When cadmium metaphosphate (CdP$_{2}$O$_{6}$) (I4$_{1}$22) is calculated with PBE, the density is 1.55 g/cm³, the energy above competing phases is 57 meV/atom and the cohesive energy is 4.84 eV/atom. In the lab, CdP2O6 (orthorhombic, P212121) shows a density of 3.88 g/cm³ (X-ray diffraction). We ran r2SCAN on Fe$_{4}$CsAs$_{4}$ (Cmmm) and found that its largest atomic moment is 2.72 μB, its magnetisation is 0.00 T, its size of the spin polarisation at Fermi level is 0.0 % and its lead of parallel spins over the best other order is -235 meV per magnetic atom. We ran r2SCAN on CrBa$_{4}$O$_{5}$ (Cmcm) and found that its density is 5.79 g/cm³, its energy above competing phases is 20 meV/atom and its cohesive energy is 5.20 eV/atom. When TaBiO$_{3}$Se (P2$_{1}$/m) is calculated with r2SCAN, the net magnetic moment is 0.00 μB per atom. When TlNd (Pm$\bar{3}$m) is calculated with PBE, the volume is 29.9 Å³ per atom. In experiments on TlNd (Pm-3m), the volume is 28.49 Å³/atom (diffraction). We ran HSE06+D3 on RaMgGeTe4 (I-4) and found that its formation energy is -0.84 eV per atom. When LuCaNaF$_{6}$ (P3) is calculated with r²SCAN0, the volume is 11.7 Å³ per atom. We ran r²SCAN+U on CrMn$_{3}$O$_{8}$ (P1) (element: Li) and found that its mean binding energy of Li in the voids is 3.75 eV per atom, its mean voltage on filling with Li is 3.75 V, its swelling on filling with Li is -0.2 %, its Li atoms taken up per formula unit is 1 and its energy above rivals once filled with Li is 42 meV per atom. We ran r²SCAN+U on MoKO$_{3}$ (Pm$\bar{3}$m) and found that its formation energy is -2.09 eV per atom. We ran r²SCAN+rVV10 on Sc$_{2}$Sb (P4/nmm) (remark: the magnetic order is undecided) and found that its largest atomic moment is 0.31 μB, its magnetisation is 0.07 T, its size of the spin polarisation at Fermi level is 11 % and its lead of parallel spins over the best other order is 2 meV per magnetic atom. We ran DD-r²SCANH with spin-orbit coupling on HgLuNaF$_{6}$ (P3) and found that its excess of the least direct gap over the band gap by DD-r2SCANH is 0.23 eV. When Sb6O13 (Imm2) is calculated with HSE06, the calculated band gap is 3.22 eV. We ran r²SCAN+U+rVV10 on V$_{2}$LaSrO$_{6}$ (I$\bar{4}$) and found that its formation energy is -3.14 eV per atom. We ran r²SCAN+U on SrNdFeO4 (I4mm) and found that its formation energy is -2.88 eV per atom. When Ni$_{7}$As (Fm$\bar{3}$m) is calculated with PBE, the shear modulus is 69 GPa and the Young's modulus is 185 GPa. We ran r2SCAN on CoKS$_{2}$ (C2/c) and found that its volume is 23.9 Å³ per atom.